Computed values

[HSE06 hybrid DFT] Sr3OTe2 in P-3m1, no. 164: calculated band gap = 2.10 eV
[r2SCAN meta-GGA] Ag3Ga in Pm-3m, no. 221: DOS near EF (about ±0.2 eV) = 0.300 states/eV per atom, mean magnitude of the group velocity on the Fermi surface = 12.00 10⁵ m/s
[GGA-PBEsol] MgYCu2 in Fm-3m: c44 = 25.27 GPa, directionally averaged bare plasma frequency = 5.611 eV, bulk resistivity × MFP, directional mean = 8.971 10⁻¹⁶ Ω m², νH = 0.355, longitudinal sound speed in the polycrystalline material = 4.432 km/s, polycrystalline transverse sound velocity = 2.100 km/s
[r²SCAN+SOC] TaNi5 in P-62m, no. 189: atomic volume = 11.5 A^3/atom
[PET-OMat-S+D3(BJ) (machine-learned potential)] berndtite (tin disulfide) in P-3m1, no. 164: atomic volume = 22.6 A^3/atom
[PET-OMat-S (machine-learned potential)] Ti2Pd2GeSi in R3m, no. 160, (0001) biaxial strain, ε = -1.2%: total energy per atom referenced to zero strain = 4.251 meV/atom, mean in-plane stress σ∥ (positive = tensile) = -3.327 GPa
[DFT-LDA] Ga5P3As2 in C2, no. 5: calculated lowest direct band-gap energy E_dir = 1.208 eV [expt.: GaP0.6As0.4 (alloy, F-43m): smallest direct gap 2.16 eV (polycrystal, 1e+17 carriers per cm³, 300 K, electroreflectance)]
[DFT-LDA] CdZn5SSe5 in Cm, no. 8, under +2.4% shear between [001] and [010]: total energy per atom referenced to zero strain = 0.997 meV/atom, stress in shear = 0.601 GPa
[GGA-PBEsol] BSiPN4 in R3, +3% biaxial strain in the (10-10) plane: atomic volume = 12.4 A^3/atom
[PET-MAD-S 1.6 (machine-learned potential)] SrSiO3 in Pm-3m, -2.4% uniaxial strain along [110]: lattice thermal conductivity at 300 K, averaged over x, y and z = 15.78 W/mK, lattice thermal conductivity (κxx + κyy + κzz)/3 at 300 K with one isotope per element = 15.87 W/mK
[GGA-PBEsol] Sn in Pbam (remark: without LO-TO splitting): top zone-centre optical mode = 196 cm^-1 [expt.: Sn (beta-Sn, body-centred tetragonal, I41/amd): highest zone-centre phonon 125.1 cm⁻¹ (300 K, Raman scattering)]
[evGW0@r²SCAN] KTlIn2Cl4 in P2/m: calculated lowest direct band-gap energy E_dir = 3.569 eV
[SevenNet-0 (machine-learned potential)] Ta3Al5 in Cmmm, no. 65: arithmetic mean of the Voigt and Reuss shear moduli = 25.85 GPa, VRH-averaged elastic modulus E = 73.26 GPa, νH = 0.417, longitudinal sound speed in the polycrystalline material = 4.618 km/s, polycrystalline transverse sound velocity = 1.741 km/s, Debye temperature from elastic constants = 231.0 K
[r2SCAN meta-GGA] CaZrP2 in R-3m, no. 166: c33 = 149.3 GPa, c44 = 69.80 GPa, νH = 0.220, longitudinal sound speed in the polycrystalline material = 6.621 km/s, polycrystalline transverse sound velocity = 3.967 km/s, Debye temperature from elastic constants = 471.1 K
[SCAN] GaSeBr in P21/m, no. 11, cell parameters taken from GaSeCl: calculated lowest direct band-gap energy E_dir = 2.375 eV
[r2SCAN meta-GGA] Li2LuYSe4 in P2/m, no. 10 (remark: without LO-TO splitting): top zone-centre optical mode = 266 cm^-1